Crystal	Symmetry	Method	Remark	Calculated electronic band gap [eV]	lab value
TbRhO3	Pnma	HSE06	4f levels left out	2.58	-
ErZnAsO	P4/nmm, tetragonal	DD-r²SCANH	4f levels left out	2.04	-
ScB4	P4/mbm, tetragonal	r²SCAN	-	0.00	-
Lu2CdO4	Pnma	HSE06	-	3.37	-
CuIn5Te8	P-42m, tetragonal	HSE06	-	1.09	CuIn5Te8 (alloy, I-42m): band gap = 0.94 eV (UV-vis absorption)
CdSn2As2	I41/amd, tetragonal	r²SCAN+rVV10	-	0.00	-
CaGe4O9	C2, monoclinic	HSE06	-	5.17	-
Be2SnGeP4	I-4	G0W0 with spin-orbit coupling	-	1.78	-
ThP2S6	P42/m	HSE06	-	3.50	-
MgBeTe2	I-42d, tetragonal	r²SCANh	-	3.02	-
Y5Ru2O12	C2/m, monoclinic	HSE06	-	2.25	-
In2SbP	I-42d	r²SCAN+rVV10	-	0.46	-